First-principles data

## CrNb6 (C2/m), +1% uniaxial strain along [100]
DFT-HSE06 results
remark: without LO-TO splitting
top optical phonon: 258 cm-1

## SnHfS4 (P3m1)
rVV10 results
lowest optical phonon at the zone centre (negative if imaginary): 21.94 cm⁻¹

## monoclinic ZrO2
DFT-PBEsol results
computed band gap: 3.6 eV
measured: band gap = 5.5 eV

## Bi2Sn2STe4 (R3m)
rVV10 results
volume: 34 Å³/atom

## Cu3Rh2IrMg6 (C2/m), at 12 GPa
r²SCAN+SOC results
density of states within about 0.4 eV of the Fermi level: 0.298 states/eV per atom

## TlNaAg2Se2 (P-3m1)
PET-MAD-S 1.6 (machine-learned potential) results
remark: without LO-TO splitting
top optical phonon: 162 cm-1

## W2MgBaO8 (I-4m2)
r²SCAN+rVV10 results
mean electron mass: 0.90 m_e

## Al3Ga2As5 (R3m)
DFT-r2SCAN results
lowest optical phonon at the zone centre (negative if imaginary): 47.61 cm⁻¹

## SnAl3Pd2 (Pn-3m)
PET-OMat-S (machine-learned potential) results
energy of formation: -0.5 eV/atom

## TaNO (C2/m)
DFT-PBEsol results
computed band gap: 2.2 eV
measured: optical gap = 2.15 eV (roughly, at an unstated temperature)

## ZrTa7 (P4/mmm)
r²SCAN+rVV10 results
density of states within about 0.2 eV of the Fermi level: 1.409 states/eV per atom

## Al2Sc2Y3N7 (I4/mmm)
DFT-r2SCAN results
mean electron mass: 0.24 m_e

## IrCaLiH6 (F-43m)
N12 results
energy of formation: -0.4 eV/atom

## Pd2LaMgLi (I-4m2), +0.8% uniaxial strain along [100]
r²SCAN+SOC results
density of states within about 0.2 eV of the Fermi level: 0.460 states/eV per atom
energy relative to the unstrained cell: 0.248 meV/atom
uniaxial stress, positive in tension: 0.507 GPa

## MgCd2SeTe2 (Cm), at 4 GPa
DFT-HSE06 results
computed smallest direct gap: 2.173 eV

## PtW (Pmma)
DFT-r2SCAN results
volume: 15 Å³/atom